Computed values

Within r2SCAN, rhombohedral NbKO3 (-1% biaxial strain parallel to (11-20)) is found to have a volume per atom of 12.8 A^3/atom. As measured, unstrained NbKO3 (P4mm) has a volume of 12.98 Å³/atom (diffraction).